First-principles data

H2CdO2, sheet, +1% biaxial strain in its plane | PBEsol+SOC | theoretical minimum vertical band gap 2.200 eV
cubic cadmium sulfide (space group F-43m), +1.5% uniaxial strain along [111], other dimensions held | revPBE+D3 | theoretical minimum vertical band gap 1.377 eV [experiment: unstrained CdS (sphalerite, F-43m): band gap = 2.42 eV (298 K)]
Pb2HfSnO6 (space group Pmm2) | HSE06 hybrid DFT | theoretical minimum vertical band gap 3.979 eV
ScYAl2O6 (space group I-42m) | DFT (PBEsol) | theoretical minimum vertical band gap 2.986 eV
bismuth selenochloride (space group Pnma), at 6 GPa | BLYP | theoretical minimum vertical band gap 1.476 eV
W2MoSi6 (space group C222) | HSEsol | theoretical minimum vertical band gap 1.029 eV
ScGa3N4 (space group P-6m2) | DFT-LDA | theoretical minimum vertical band gap 1.211 eV
ScGe2SbTe5 (space group P3m1) | HSE03 | theoretical minimum vertical band gap 0.579 eV
Sn3GeO8 (space group Pmmm) | HSE06@PBE | theoretical minimum vertical band gap 2.535 eV
CsNaPb2Br6 (space group P4/mmm), at 2 GPa | HSEsol | theoretical minimum vertical band gap 1.939 eV
Al4GeSiS10 (space group Pmn2_1), +1.6% biaxial strain in the (001) plane, other dimensions held | DFT (PBE) | theoretical minimum vertical band gap 1.887 eV
trirutile-type magnesium tantalate | RPBE | theoretical minimum vertical band gap 2.954 eV [experiment: optical gap = 4.28 eV (at an unstated temperature, from the absorption edge in transmission, on a single crystal)]